CaLaIrCu (P3m1) | r²SCAN+SOC | electronic DOS in a window of about ±0.2 eV centered on the Fermi energy: 0.567 states/eV per atom | mean Fermi speed: 4.174 10⁵ m/s
TiNbSn2As2 (P4mm) | HISS | electronic DOS in a window of about ±0.2 eV centered on the Fermi energy: 0.171 states/eV per atom
rhombohedral In3B2P2Sb3 (R3m) | DFT (PBEsol) | electronic DOS in a window of about ±0.2 eV centered on the Fermi energy: 0.224 states/eV per atom
hexagonal diamond Sn, ε_biax = -0.5% in the (0001) plane | PBEsol+SOC | electronic DOS in a window of about ±0.2 eV centered on the Fermi energy: 0.073 states/eV per atom
hexagonal Ba2PdCuP2 (P-6m2) | HISS | electronic DOS in a window of about ±0.2 eV centered on the Fermi energy: 0.194 states/eV per atom
tetragonal BaPdZn3 (I4mm) | DFT (PBEsol) | electronic DOS in a window of about ±0.2 eV centered on the Fermi energy: 0.501 states/eV per atom | direction-averaged Drude plasma frequency: 5.241 eV | ωp (basal plane): 5.719 eV | ħω_p,c: 4.122 eV | ρ0λ averaged over transport directions: 12.20 10⁻¹⁶ Ω m² | ρλ figure of merit for basal-plane transport: 10.52 10⁻¹⁶ Ω m²
Ir4GeSi (P4/mmm) | DFT (PBEsol) | electronic DOS in a window of about ±0.2 eV centered on the Fermi energy: 0.858 states/eV per atom | arithmetic mean of the Voigt and Reuss shear moduli: 58.94 GPa | Hill-averaged Young's modulus: 164.5 GPa | elastic tensor component C11: 337.7 GPa | elastic tensor component C12: 262.7 GPa | elastic tensor component C13: 186.6 GPa
tetragonal LaMnSi (P4/nmm), at the lattice parameters of LaMnGe | r2SCAN meta-GGA (remark: doubtful: it relaxed to a cell whose proportions differ from the given one's by over 8%) | electronic DOS in a window of about ±0.2 eV centered on the Fermi energy: 0.485 states/eV per atom | spin polarisation near the Fermi level: -49.53 % | max. atomic spin moment ms: 3.949 μ_B [expt.: LaMnSi (P4/nmm): ordered moment = 3.27 μB (for Mn, at 1.4 K, by neutron diffraction, on a polycrystal)]
tetragonal TaAuAg (P4/nmm) | HSE06 hybrid DFT | electronic DOS in a window of about ±0.2 eV centered on the Fermi energy: 0.305 states/eV per atom
tetragonal CoNiSi2 (P4mm) | r2SCAN meta-GGA | electronic DOS in a window of about ±0.2 eV centered on the Fermi energy: 0.498 states/eV per atom | mean Fermi speed: 3.211 10⁵ m/s | direction-averaged Drude plasma frequency: 4.112 eV | ωp (basal plane): 3.861 eV | ħω_p,c: 4.572 eV | ρ0λ averaged over transport directions: 12.99 10⁻¹⁶ Ω m²
trigonal HgCuSe2 (P3m1) | TASK | electronic DOS in a window of about ±0.2 eV centered on the Fermi energy: 0.576 states/eV per atom
W3TiC4 (P-6m2) | WC | electronic DOS in a window of about ±0.2 eV centered on the Fermi energy: 0.383 states/eV per atom | spin polarisation near the Fermi level: 17.80 % | max. atomic spin moment ms: 0.255 μ_B